ordered Sn<sub>0.2</sub>Ge<sub>0.4</sub>Si<sub>0.4</sub> [R3m]; GFN1-xTB (tight binding); mean atomic volume: 24.9 Å3/atom
ordered Sn<sub>0.4</sub>Ge<sub>0.6</sub> [Imma]; GFN1-xTB (tight binding); mean atomic volume: 27.4 Å3/atom
ordered Sn<sub>0.5</sub>Si<sub>0.5</sub>As [I-42d]; DFT-PBEsol; mean atomic volume: 23.1 Å3/atom
AlAg<sub>5</sub>F<sub>8</sub> [C2/m]; DFT-r2SCAN; mean atomic volume: 14.8 Å3/atom
mercuric selenide [P4<sub>2</sub>/mnm]; DFT-PBEsol; mean atomic volume: 30.5 Å3/atom; vs measured: HgSe (F-43m): volume = 28.07 Å³/atom (diffraction)
CdMgB<sub>4</sub>C<sub>4</sub> [P2/m]; SOGGA; mean atomic volume: 9.8 Å3/atom
bromine(V) fluoride [Cmc2<sub>1</sub>]; PBEsol+D3(BJ); mean atomic volume: 13.0 Å3/atom
Zn<sub>2</sub>Ni<sub>3</sub>W [P4/mmm]; r2SCAN+rVV10; mean atomic volume: 11.9 Å3/atom
beta-gallium monosulfide; optB88-vdW; mean atomic volume: 22.2 Å3/atom; vs measured: volume = 21.57 Å³/atom (diffraction)
Ir<sub>2</sub>Zr<sub>2</sub>Ca [I4/mmm], -1.5% biaxial strain in the (001) plane; DFT-PBEsol; mean atomic volume: 21.6 Å3/atom
Ti3Ge5As [C2]; DFT-r2SCAN; mean atomic volume: 15.8 Å3/atom
calcium titanium oxide [R-3]; r2SCAN+D3(BJ)-ATM; mean atomic volume: 12.0 Å3/atom; vs measured: CaTiO3 (Pnma): volume = 11.18 Å³/atom (diffraction)
Pd<sub>3</sub>K<sub>2</sub>Se<sub>4</sub> [Fmmm]; rMS-RPBEl; mean atomic volume: 28.7 Å3/atom
SrHgSn [P63mc], +2% uniaxial strain along [0001]; PET-MAD-S 1.6 (machine-learned potential); mean atomic volume: 29.6 Å3/atom
B31 nickel monosilicide; DFT-PBEsol; mean atomic volume: 11.8 Å3/atom; vs measured: volume = 12.15 Å³/atom (diffraction)
Sr2Ag2PAs [P-6m2], at 4 GPa; DFT-HSE06; mean atomic volume: 22.7 Å3/atom
ordered Mg<sub>0.75</sub>Zn<sub>0.25</sub>S [P-43m]; DFT (LDA); mean atomic volume: 21.0 Å3/atom
SrAgZn [P4/nmm]; DFT-r2SCAN; mean atomic volume: 25.8 Å3/atom
Sc3ZnAl2 [P4/mmm], -3% biaxial strain in the (110) plane; DFT (LDA); mean atomic volume: 17.0 Å3/atom
Ge<sub>3</sub>Sn<sub>4</sub> [R3m]; DFT-PBEsol; mean atomic volume: 29.6 Å3/atom
Nb4B2SnTe [P-6m2], +1.2% uniaxial strain along [11-20]; r2SCAN+SOC; mean atomic volume: 16.8 Å3/atom
TiBaP<sub>2</sub>O<sub>8</sub> [P-3m1]; HSE12; mean atomic volume: 14.0 Å3/atom
RhKF<sub>6</sub> [R-3], at 20 GPa; DFT-HSE06; mean atomic volume: 10.6 Å3/atom
Ga<sub>2</sub>S<sub>2</sub>Te [I4<sub>1</sub>md], -3% uniaxial strain along [100]; PET-OMAD-S (machine-learned potential); mean atomic volume: 24.8 Å3/atom
TiSc<sub>2</sub>N<sub>3</sub> [Immm]; DFT-r2SCAN; mean atomic volume: 10.6 Å3/atom
half-Heusler BiCoZr; DFT (LDA); mean atomic volume: 18.9 Å3/atom
NiCoGe2Si2 [R3m]; DFT-r2SCAN; mean atomic volume: 13.8 Å3/atom
Co<sub>3</sub>MoSi<sub>4</sub> [R3]; DFT (LDA); mean atomic volume: 11.5 Å3/atom
CdCuAgSiTe<sub>4</sub> [I-4]; HSEsol; mean atomic volume: 28.8 Å3/atom
La<sub>2</sub>NBi [P4/nmm]; DFT-PBEsol; mean atomic volume: 26.8 Å3/atom
SnPbS<sub>2</sub> [Amm2]; SCAN+rVV10; mean atomic volume: 24.8 Å3/atom
Ag<sub>3</sub>Pt [Pm-3m]; MACE-MPA-0 (machine-learned potential); mean atomic volume: 17.2 Å3/atom